Within PBEsol, ZnCd2C3N6 (C2/m) (+2% equibiaxial strain in (010), other strain components zero) is found to have a static εr of 20.
Within r2SCAN, Al3GaO6 (Pc) (uniaxially strained by +2% along [010], zero transverse strain) is found to have a static εr of 13.
Ba3SrCa2S6 (Cm) was studied in r2SCAN, where its static εr equals 12.
Within r2SCAN, CsKH2O2 (P1) is found to have a static εr of 8.
CaBiBS4 (C2/m) was studied in PBEsol, where its static εr equals 27.
AgPN2 (I-42d) (P = 16 GPa) was studied in PBEsol, where its static εr equals 11.
Within PBEsol, Ca2LiO2Br (R-3m) is found to have a static εr of 8.
Ruddlesden-Popper strontium orthotitanate ([110]–[001] shear strain: +1.2%) was studied in r2SCAN+D3(BJ)-ATM, where its static εr equals 53. When unstrained Sr2TiO4 (Ruddlesden-Popper n=1, I4/mmm) is measured, the static permittivity is 37.4 (ceramic, 300 K, dielectric measurement).
Ca4GeS5 (I4) was studied in PBEsol, where its static εr equals 23.
Na2ThP2 (P-3m1) (+4.5% uniaxial strain along [0001]) was studied in PBEsol, where its static εr equals 22.
rhombohedral LaAlO3 (R-3c) (-4.5% biaxial strain in the (0001) plane, other dimensions held) was studied in SG4, where its static εr equals 22. Measurements on unstrained LaAlO3 (R-3c) find a static permittivity of 24.1 (single crystal, K11 and K33 about equal, at 145 GHz).
IrSbP (P2_1/c) (biaxial ε∥ = -3%, (001) plane) was studied in r2SCAN (remark: doubtful), where its static εr equals 24.
Within PBEsol, Ba2MgAlBO6 (R3m) is found to have a static εr of 27.
Within r2SCAN, scheelite hafnium germanate is found to have a static εr of 16.
Within PBEsol, Rb2PdAsP (P2_1/m) (biaxial ε∥ = -2.4%, (001) plane) (remark: doubtful) is found to have a static εr of 12.
Within r2SCAN+D3(BJ), strontium orthosilicate (Sr2SiO4) (I4/mmm) is found to have a static εr of 16.
CaHgO2 (P6_3/mmc) was studied in PBEsol, where its static εr equals 8.
K2Mg3GeP4 (C222) was studied in PBEsol (remark: doubtful), where its static εr equals 15.
Within PBEsol, Bi2In2S3O3 (P1) is found to have a static εr of 25.
Cs2CaCl2I2 (I4/mmm) (+1.5% uniaxial strain along [100]) was studied in PBEsol, where its static εr equals 7.
Al3P2As (P6_3mc) was studied in PBEsol, where its static εr equals 11.
Within r2SCAN+D4, copper(I) tetracyanoborate (CuBC4N4) (P-43m) (biaxial ε∥ = -0.8%, (001) plane) is found to have a static εr of 3.
Within r2SCAN, Rb2ThAu2Te4 (C2/m) (lattice parameters set to K2ThAu2Te4 values) (remark: doubtful) is found to have a static εr of 12.
KYS2 (R-3m) was studied in r2SCAN, where its static εr equals 11.